- AgMgPS4 (space group I-4): a hybrid's calculation of manganese's light (HSE06 ΔSCF on r2SCAN+U's structure, scaled to measurement) energy of Mn²⁺'s emission 1.68 eV
- Cu2Mg2PH4Cl7 (space group Pc), ion: Mn2+: a hybrid's calculation of manganese's light (HSE06 ΔSCF on r2SCAN+U's structure, scaled to measurement) energy of Mn²⁺'s emission 2.28 eV
- Sr3MgTa2O9 (space group P21/c), ion: Mn2+: a hybrid's calculation of manganese's light (HSE06 ΔSCF on r2SCAN+U's structure, scaled to measurement) energy of Mn²⁺'s emission 1.5 eV
- beta-MgCl2 (space group P-3m1): a hybrid's calculation of manganese's light (HSE06 ΔSCF on r2SCAN+U's structure, scaled to measurement) energy of Mn²⁺'s emission 1.91 eV
- kurnakovite (MgB3O3(OH)5·5H2O): a hybrid's calculation of manganese's light (HSE06 ΔSCF on r2SCAN+U's structure, scaled to measurement) energy of Mn²⁺'s emission 1.51 eV
- brucite-type Zn(OH)2: a hybrid's calculation of manganese's light (HSE06 ΔSCF on r2SCAN+U's structure, scaled to measurement) energy of Mn²⁺'s emission 1.57 eV
- Ca2LaCd2Ge2O8(AsO4) (space group Ibca): a hybrid's calculation of manganese's light (HSE06 ΔSCF on r2SCAN+U's structure, scaled to measurement) energy of Mn²⁺'s emission 1.75 eV
- Sr4Zn2TaSbO10F2 (space group Cm), ion: Mn2+: a hybrid's calculation of manganese's light (HSE06 ΔSCF on r2SCAN+U's structure, scaled to measurement) energy of Mn²⁺'s emission 1.87 eV
- MgZnTaN3 (space group Cc): a hybrid's calculation of manganese's light (HSE06 ΔSCF on r2SCAN+U's structure, scaled to measurement) energy of Mn²⁺'s emission 1.46 eV
- Zn5OS4 (space group Cmc21), ion: Mn2+: a hybrid's calculation of manganese's light (HSE06 ΔSCF on r2SCAN+U's structure, scaled to measurement) energy of Mn²⁺'s emission 2.32 eV
- alpha-Sr2V2O7: a hybrid's calculation of manganese's light (HSE06 ΔSCF on r2SCAN+U's structure, scaled to measurement) energy of Mn²⁺'s emission 1.75 eV
- Ca2ZnAlO3(PO4) (space group P21): a hybrid's calculation of manganese's light (HSE06 ΔSCF on r2SCAN+U's structure, scaled to measurement) energy of Mn²⁺'s emission 2.12 eV
- SrLaMgSbO6 (space group P21): a hybrid's calculation of manganese's light (HSE06 ΔSCF on r2SCAN+U's structure, scaled to measurement) energy of Mn²⁺'s emission 1.89 eV
- zincospiroffite (Zn2Te3O8), ion: Mn2+: a hybrid's calculation of manganese's light (HSE06 ΔSCF on r2SCAN+U's structure, scaled to measurement) energy of Mn²⁺'s emission 1.57 eV
- CaCdBe(SO4)F4 (space group I-4m2): a hybrid's calculation of manganese's light (HSE06 ΔSCF on r2SCAN+U's structure, scaled to measurement) energy of Mn²⁺'s emission 2.64 eV
- Ca4Nb2O9 (space group P21/c), ion: Mn2+: a hybrid's calculation of manganese's light (HSE06 ΔSCF on r2SCAN+U's structure, scaled to measurement) energy of Mn²⁺'s emission 1.68 eV